L10 CoPt in P4/mmm; OFR2 (remark: not the ground state); electronic DOS in a window of about ±0.4 eV centered on the Fermi energy: 1.219 states/eV per atom; maximum atom-resolved spin moment: 1.700 μB; vs measured: ordered moment = 1.7 μB (for Co, on a powder)
Pd₄W₃V₅ in Imm2; HISS (remark: doubtful: the average over energy may be far from the value at the Fermi level itself, and can even change the other way); electronic DOS in a window of about ±0.4 eV centered on the Fermi energy: 0.473 states/eV per atom
NiCr₃P₄ in Pm; DFT-r2SCAN; electronic DOS in a window of about ±0.4 eV centered on the Fermi energy: 0.423 states/eV per atom; spin polarization around the Fermi energy: -10.90 %; maximum atom-resolved spin moment: 1.513 μB
Mg₂N₂S in C2/m; DFT-r2SCAN; electronic DOS in a window of about ±0.4 eV centered on the Fermi energy: 0.355 states/eV per atom
WFeP₂ in P6₃/mmc; LAK (remark: doubtful: the average over energy may be far from the value at the Fermi level itself, and can even change the other way); electronic DOS in a window of about ±0.4 eV centered on the Fermi energy: 0.656 states/eV per atom
Mo₁₀B₄AsP in I422, +2% uniaxial deformation along [100], cell otherwise fixed; DFT (LDA); electronic DOS in a window of about ±0.4 eV centered on the Fermi energy: 0.692 states/eV per atom
Al₂NiCuRh₂ in Fmm2; DFT-r2SCAN; electronic DOS in a window of about ±0.4 eV centered on the Fermi energy: 0.603 states/eV per atom
Co2PtNi8 in C2/m; DFT-PBEsol; electronic DOS in a window of about ±0.4 eV centered on the Fermi energy: 1.313 states/eV per atom; spin polarization around the Fermi energy: -59.53 %; maximum atom-resolved spin moment: 1.733 μB